Ce2TeH4 (R-3m)
functional: DFT-r2SCAN
energy of formation: -0.9 eV per atom

Cd3Zn3S2Se4 (P3m1), -1.6% uniaxial strain along [1-100]
functional: DFT-PBEsol
energy relative to the unstrained cell: 1.080 meV/atom
uniaxial stress, positive in tension: -0.889 GPa

L12 PtPd3 (Pm-3m)
functional: DFT-PBEsol
density of states within about 0.2 eV of the Fermi level: 1.871 states/eV per atom

MnZnSe₂ (No. 115)
functional: rVV10
remark: not the ground state
volume: 24 Å³ per atom

Ru₅Rh (No. 189)
functional: r2SCAN+SOC
volume: 14 Å³ per atom

Zr₃FeZn₂ (No. 123)
functional: DFT-PBEsol
remark: without LO-TO splitting
top optical phonon: 226 cm⁻¹

Hf₄SnC₂Se (No. 187)
functional: optB86b-vdW
volume: 17 Å³ per atom

K₄H₂ClBr (No. 10), 6 GPa
functional: MN15
calculated smallest direct gap: 6.518 eV

ordered K₂S₀.₅Se₀.₅ (No. 166)
functional: PET-OMAD-S+D3(BJ) (machine-learned potential)
bulk modulus: 22 GPa

Hf₂N₂S (No. 164)
functional: revM06
calculated smallest direct gap: 4.582 eV

TiVGe₄ (No. 22)
functional: DFT-r2SCAN
resistivity at 300 K: 27 μΩ cm

ordered ZnSi₀.₇₅Ge₀.₂₅N₂ (No. 1)
functional: DFT-HSE06
remark: doubtful: it includes the strain energy of another functional's geometry
energy of mixing from ZnSiN2 and ZnGeN2 in the Pna21 structure: 3.937 meV/atom

W4Si3C (Fmm2)
functional: AM05
remark: doubtful: it includes the strain energy of another functional's geometry
energy of mixing from WC and WSi in the P-6m2 structure: 265.4 meV/atom

Sr2Rh3Sn (R-3m)
functional: PET-OMat-S (machine-learned potential)
energy of formation: -0.4 eV per atom

MnSi₂ (No. 181)
functional: LDA+SOC
net moment: 0.3 μB per atom

ordered HfSi₀.₅Ge₁.₅N₄ (No. 12)
functional: DFT-r2SCAN
mean electron mass: 0.20 electron masses

V3N2 (R-3c)
functional: DFT-r2SCAN
volume: 10 Å³ per atom

CdHgTe2 (P3m1)
functional: DFT-HSE06
calculated band gap: 0.6 eV

CaIrRh (No. 74), fixed SrIrRh cell
functional: MS-B86bl
density of states within about 0.2 eV of the Fermi level: 1.034 states/eV per atom

ScTi₃Sb₂P₂ (No. 156)
functional: DFT-r2SCAN
density: 5.429 g/cm³
mean distance to the nearest neighbour: 2.574 Å
lattice constant a: 3.682 Å
lattice constant c: 12.87 Å
mean distance from the Sc site to its 3 nearest neighbours: 2.587 Å

NaScSTe (No. 9)
functional: DD-r2SCANH
calculated smallest direct gap: 3.024 eV

ScTiZr₆Cu₄ (No. 107), (001) biaxial strain, ε = -2.4%
functional: DFT-PBEsol
volume: 18 Å³ per atom

RuSi (No. 62)
functional: rSCAN
density of states within about 0.2 eV of the Fermi level: 0.641 states/eV per atom

Mg₂AlNbO₆ (No. 225)
functional: SOGGA
mean electron mass: 0.31 electron masses

Ga4Te3Se3 (P1)
functional: DFT-r2SCAN
remark: doubtful
mean electron mass: 0.23 electron masses

BeCd₂Zn₅Se₈ (No. 160)
functional: DFT-r2SCAN
energy of formation: -0.8 eV per atom

Zr₂GaN (No. 12)
functional: DFT-HSE06
calculated band gap: 0.0 eV

SrCu₂O₄ (No. 53)
functional: DFT-PBEsol
shear modulus (Hill average): 35.62 GPa
Young's modulus (Hill average): 92.70 GPa
Poisson's ratio (Hill average): 0.301
longitudinal speed of sound in a polycrystal: 5.064 km/s
transverse speed of sound in a polycrystal: 2.701 km/s

SrCa5O6 (C2/m)
functional: DFT-HSE06
energy of formation: -2.9 eV per atom

ordered Ba₀.₇₅Ca₀.₂₅Te (No. 123)
functional: DFT-r2SCAN
lowest optical phonon at the zone centre (negative if imaginary): 31.23 cm⁻¹
mean electronic relative permittivity: 5.463
long-wavelength refractive index (mean over directions): 2.337

B1 ZnO
functional: PET-OMAD-S (machine-learned potential)
bulk modulus: 172 GPa
lab value: bulk modulus 202.5 GPa (powder, 300 K, high-pressure X-ray diffraction)

Pb₂ClF₅ (No. 107)
functional: DFT-r2SCAN
lowest optical phonon at the zone centre (negative if imaginary): -41.06 cm⁻¹